Simulation summary

Sc3C2I in P-3m1 / GW (G0W0@PBE) / calculated band gap Eg 0.9 eV
monoclinic AgCu₅Sn₂ in Pm, #6, biaxial ε∥ = +2%, (010) plane / optB88-vdW / DOS near EF (about ±0.2 eV) 0.277 states/eV per atom
trigonal InGa₃P₄ in P3m1, #156 / DFT-PBEsol / calculated band gap Eg 0.8 eV
monoclinic Ge₂Si₃O₁₀ in C2, #5, biaxial ε∥ = +1%, (001) plane / rigid-ion Morse (force field) / E(ε) − E(0) 2.141 meV per atom / mean biaxial stress (tension positive) 1.427 GPa
Ba3HfTi2O9 in Pmm2, +2.4% biaxial strain in the (100) plane / DFT-PBE / lattice parameter a 4.027 Å / lattice parameter b 12.42 Å / lattice constant c 4.283 Å / crystal density 6.434 g/cc / mean nearest-neighbor separation 2.132 Å / minimum first-shell coordination distance d_min of Ba 2.820 Å
trigonal TiVS₄ in P3̄m1, #164 / DFT-PBE (remark: doubtful: it includes the strain energy of another functional's geometry) / formation enthalpy -1.1 eV per atom
monoclinic Sc₃GaP₄ in Cm, #8 / DFT-PBEsol / ⟨dNN⟩ (Sc site, 4-fold coordination) 2.537 Å
rhombohedral BiFeO3 in R3c, +3% uniaxial strain along [0001], other dimensions held / DFT (r2SCAN) (remark: not the ground state) / max. atomic spin moment ms 4.123 Bohr magnetons / E(ε) − E(0) 4.125 meV per atom / uniaxial stress (tension positive) 3.764 GPa [experiment: BiFeO3 (R3c): ordered moment = 3.9 μB (for Fe, give or take 0.2, including the spin that spreads onto neighbouring oxygen, at 5 K, by inelastic neutron scattering, on a single crystal)]